Simulation summary

stannite-type Cu2CoSnS4, on the r2SCAN structure / r2SCAN with its own U and V / spin magnetic moment of Co 2.58 Bohr magnetons
beta-CoAl / rVV10 / spin magnetic moment of Co 0.00 Bohr magnetons
Heusler Co2TiSn (space group Fm-3m) / optB88-vdW / spin magnetic moment of Co 1.04 Bohr magnetons / spin magnetic moment of Ti 0.02 Bohr magnetons [observed: ordered moment = 1.03 μB (for Co, Moment per Co)]
alpha-Co (space group P63/mmc) / HSE06+D3 / spin magnetic moment of Co 2.20 Bohr magnetons [observed: ordered moment = 1.72 μB (for Co, 0 K, neutron diffraction)]
CdI2-type CoBr2 / r2SCANh / spin magnetic moment of Co 2.65 Bohr magnetons [observed: ordered moment = 2.8 μB (for Co, by neutron diffraction)]
CoSb2O6 (space group P42/mnm) / LAK / spin magnetic moment of Co 2.62 Bohr magnetons [observed: ordered moment = 3.3 μB (powder, for Co, neutron diffraction)]
CoCO3 (space group R-3c) / B3LYP / spin magnetic moment of Co 2.64 Bohr magnetons
columbite CoNb2O6 / revPBE+D3 (remark: D3 may have made this false) / spin magnetic moment of Co 2.46 Bohr magnetons
perovskite KCoF3 (space group Pm-3m) / vdW-DF3-opt2 / spin magnetic moment of Co 2.46 Bohr magnetons [observed: ordered moment = 3.3 μB (perovskite, for Co)]
inverse spinel CoGa2O4 (space group Imma) / DFT (PBE) / spin magnetic moment of Co 2.43 Bohr magnetons
cobalt phosphide CoP (space group Pnma) / HSEsol / spin magnetic moment of Co 0.38 Bohr magnetons
L21 Co2MnSi / PBE+D3 / spin magnetic moment of Co 1.08 Bohr magnetons / spin magnetic moment of Mn 2.86 Bohr magnetons [observed: ordered moment = 0.75 μB (Heusler, for Co), ordered moment = 3.57 μB (Heusler, for Mn)]